CuVO(SeO3)2 (P21/c): theory against experiment

Volume
- measured: 13.36 Å³/atom (diffraction)
- calculated, r2SCAN+rVV10: 13.03 Å³/atom
- calculated, r2SCAN+U+rVV10: 13.04 Å³/atom
- calculated, r2SCAN+U: 13.61 Å³/atom